Simulation summary

At the PET-OMat-S (machine-learned potential) level, the Sn-Al compound SnAl₂ in No. 180 shows a bulk modulus B of 56 GPa. According to DFT (PBE), GaAl2N3 in Immm (+2% biaxial strain in the (001) plane) has a unit-cell edge length a of 2.986 angstrom, a lattice constant b of 4.222 angstrom, a unit cell dimension c of 8.738 angstrom, a density of 4.995 g/cm^3, an average nearest-neighbor distance of 2.064 angstrom and a shortest Ga–neighbor distance in the first coordination shell of 2.111 angstrom. At the DFT-LDA level, WReS₃Se in No. 156 shows a D(E) averaged from about 0.2 eV below to about 0.2 eV above E_F of 0.406 states/eV per atom. According to DFT (PBEsol), Pb₂MgSe₂Te in No. 164 (ε = +2.4% along [0001], all other strain components zero) has a softest optical mode frequency at q = 0 (negative if unstable) of 48.13 cm^-1. According to DFT (PBE), a two-dimensional crystal of tantalum sulfide TaS₂ has an average nearest-neighbor distance of 2.482 angstrom, a thickness d from the bottommost to the topmost atom of 3.069 angstrom, a unit-cell edge length a of 3.379 angstrom and a ⟨d⟩ from the S site to its 3 NNs of 2.482 angstrom. When unstrained NiAl (CsCl structure, Pm-3m) is measured, the band gap is 0 eV (metallic, no gap). According to DFT-LDA, the Ni-Al compound NiAl in No. 166 (under biaxial strain of +0.8% in the (0001) plane) has a theoretical bandgap of 0.00 eV. At the DFT-LDA level, SiGe in No. 11 shows a cell volume per atom of 20.6 Å³ per atom. According to HSE06 hybrid DFT, Tl5Sb4Bi in Cm (on the lattice of In5Sb4Bi) has a theoretical bandgap of 0.00 eV. At the DFT-LDA level, the indium gallium aluminum antimonide InGaAlSb₃ in No. 8 shows a formation enthalpy of -0.15 eV per atom. At the HSE06@PBE level, In2AlGaO6 in R3 (at 9 GPa) shows a theoretical bandgap of 4.06 eV. In experiments on ZrTiO4 (orthorhombic, Pbcn), the density is 5.15 g/cm³ (theoretical density from unit cell). At the r2SCAN meta-GGA level, ZrTiO4 in Pmmm shows a unit-cell edge length a of 3.126 angstrom, a lattice constant b of 6.689 angstrom, a unit cell dimension c of 6.729 angstrom, a density of 4.794 g/cm^3, an average nearest-neighbor distance of 2.009 angstrom and a shortest Zr–neighbor distance in the first coordination shell of 2.044 angstrom. When unstrained PbSiO3 (P2/c) is measured, the volume is 14.93 Å³/atom (diffraction). At the DFT (PBE) level, PbSiO₃ in No. 221 (under biaxial strain of -0.8% in the (111) plane) shows a cell volume per atom of 10.4 Å³ per atom. According to DFT (PBEsol), MgAg₂GeTe₄ in No. 82 has a theoretical min. direct gap of 0.220 eV. According to MACE-MPA-0 (machine-learned potential), the hafnium cobalt nickel silicide HfCoNiSi₂ in No. 119 (under +3.6% shear between [001] and [110]) has an E_strain of 5.337 meV atom⁻¹ and a shear stress of 3.476 GPa. According to r2SCAN meta-GGA, SrVSi₃O₉ in No. 188 has a net magnetization of 0.00 μ_B/atom. At the SevenNet-0+D3(BJ) (machine-learned potential) level, the vanadium chromium aluminum oxide VCr₂AlO₆ in No. 146 (under biaxial strain of +2% in the (0001) plane) (remark: not the ground state) shows an E_strain of 6.831 meV atom⁻¹ and an average in-plane stress (tensile positive) of 5.540 GPa.